Calculated properties

crystal  space group  system  experiment  method  computed min. direct gap [eV]
inverse spinel dicadmium stannate  Imma  -  -  r2SCAN meta-GGA  0.818
GaAl2N3  P3m1  +0.75% biaxial strain in the (10-10) plane  GaAl2N3 (alloy, P63mc): band gap = 4.87 eV (film, optical transmittance and reflectance)  DFT (PBE)  2.649
SnZrSe₄  -  sheet, -0.75% biaxial strain in its plane  -  HSE06 hybrid DFT  1.013
Sb2Se2Te  -  sheet  -  DFT (PBEsol)  0.979
Sn₂S₃Se  -  sheet  -  DFT (PBEsol)  1.112
NaLiTe2  P63/mmc  -  -  HSEsol  0.777
GeSe2  Fdd2  -  GeSe2 (P21/c): band gap = 2.5 eV (crystalline)  r2SCAN meta-GGA  1.746
Cd2ZnSe3  P3m1  -  Cd2ZnSe3 (alloy, P63mc): band gap = 1.99 eV (295 K, photoluminescence)  WC  0.528
Ca2HfSnO6  Amm2  -  -  DFT (PBEsol)  3.251
bayerite H₃AlO₃  -  -  -  DFT-LDA  5.401
CaGaGeH  P3m1  -1% biaxial strain in the (0001) plane  -  revPBE  1.042
perovskite caesium cadmium fluoride  -  +2% biaxial strain in the (001) plane, other dimensions held  -  HSE06@PBE  6.358
BiI3  P-3  +3.6% biaxial strain in the (0001) plane, other dimensions held  unstrained BiI3 (R-3): smallest direct gap = 1.96 eV (single crystal, spectroscopic ellipsometry)  PBE+D3(BJ)  2.360
TiZr₂SiO₈  Cmm2  -  -  PBE0  4.523
InAlN₂  P4/nmm  on the lattice of ScInN2  Al0.5In0.5N (alloy, wurtzite, P63mc): optical gap = 2.56 eV (film, sputtered on sapphire, degenerate n-type 10^20-10^21 cm-3, Burstein-Moss shifted)  r2SCAN meta-GGA  1.161
InBiPF  -  sheet  -  HSE06 hybrid DFT  1.256
2H-WTe2  P63/mmc  -1.5% biaxial strain in the (0001) plane  -  PBE0  2.340
AuCuO4Br2  -  sheet  -  HSE06 hybrid DFT  1.563
lithium scandium tetrafluoride  R3̄m  +4.5% shear strain between [0001] and [1-100]  -  HSEsol  8.205
Zn₃CdSSe₃  R3m  -  -  GW (G0W0@PBEsol)  1.976
Ca₂SbPO₆  Fm3̄m  -  -  PBE0@PBE  5.081
zirconium titanate  I4₁/amd  +1.5% biaxial strain in the (100) plane  unstrained ZrTiO4 (alloy, Pbcn): band gap = 3.65 eV (diffuse reflectance at room temperature)  DFT-LDA  3.177
ZnMgTe₂  P4̄m2  -  -  GW (G0W0@PBE)  2.618
rock salt calcium monosulfide  Fm3̄m  -  smallest direct gap = 5.34 eV (NaCl type, single crystal, 2 K, direct gap at X point)  HSE06@PBE  4.491
BiSbSTe₂  R3m  -  -  r²SCAN+rVV10  0.425
CuPt-ordered Ga₂PAs  R3m  +2.4% uniaxial strain along [0001]  GaP0.5As0.5 (alloy, F-43m): smallest direct gap = 2.04 eV (polycrystal, 1e+17 carriers per cm³, 300 K, electroreflectance)  r2SCAN meta-GGA  1.023
WSSe  P6̄m2  -  WSSe (alloy, P63/mmc): optical gap = 1.77 eV (1 layer, micro-photoluminescence peak)  HSE06@PBE  1.527
ZnMg₃Se₄  Cm  -  -  DFT-LDA  1.877
lead(II) titanate  Amm2  -  -  DFT-LDA  2.257
LiAlH4  I41/a  +2% uniaxial strain along [001], other dimensions held  -  LAK  4.978
ZnHgS₂  P6₃mc  -  -  PBE0@PBE  2.056
GaB₃N₃P  Pmm2  -  -  HSE06@PBE  2.643